Simulation summary

At the HSE06, corrected for spin-orbit coupling level, ICl [P2_1/c] (remark: it relaxed far from the starting structure) shows a computed minimum direct energy gap of 3.01 eV.
According to HSE06 with spin-orbit coupling, YLiF4 [I4_1/a] (geometry: r2SCAN) has a computed minimum direct energy gap of 10.33 eV. In the lab, it shows a band gap of 10.0 eV (scheelite).
According to r2SCAN, Ir2S3 [Pbcn] has a computed minimum direct energy gap of 1.14 eV.
At the B3LYP level, Sr4V2O21Se6 [Fdd2] (geometry: r2SCAN) shows a computed minimum direct energy gap of 4.45 eV. In the lab, it shows a band gap of 2.66 eV (powder, UV-vis diffuse reflectance).
According to LDA, K2Mo3O10 [C2/c] has a computed minimum direct energy gap of 3.27 eV.
According to r²SCANh, wurtz-stannite CdLi2GeS4 has a computed minimum direct energy gap of 3.49 eV. As measured, it has an optical gap of 3.1 eV (diffuse-reflectance spectroscopy).
According to HSE06+D3, KH [Fm-3m] has a computed minimum direct energy gap of 4.53 eV.
According to RPBE, bowieite (Rh2S3) has a computed minimum direct energy gap of 0.19 eV. As measured, it has a band gap of 0.8 eV (orthorhombic, thermal gap).
According to HSE06, vacancy-ordered double perovskite Cs2TeI6 (at the r2SCAN+rVV10 geometry) has a computed minimum direct energy gap of 2.13 eV.
According to HISS, B1 CaTe (at the r2SCAN+rVV10 geometry) has a computed minimum direct energy gap of 3.89 eV.
According to DD-r²SCANH with spin-orbit coupling, Cs2Sb [Pnma] (at the r2SCAN+rVV10 geometry) has a computed minimum direct energy gap of 1.26 eV.
According to RPBE, Dy2O3 [Ia-3] (remark: 4f levels left out) has a computed minimum direct energy gap of 4.03 eV. When it is measured, the band gap is 4.9 eV (optical edge).
At the r²SCAN+rVV10 level, cubic SnMg2 shows a computed minimum direct energy gap of 2.04 eV. Measurements on SnMg2 (Fm-3m) find a smallest direct gap of 1.2 eV.
At the B3LYP level, pyrochlore Ti2Y2O7 shows a computed minimum direct energy gap of 4.73 eV.
According to r2SCAN, tephroite (Mn2SiO4) has a computed minimum direct energy gap of 2.28 eV.
According to G0W0 from PBE, orthorhombic ScPrO3 (geometry: r2SCAN) (remark: 4f levels left out) has a computed minimum direct energy gap of 6.65 eV. As measured, it has a band gap of 4.74 eV.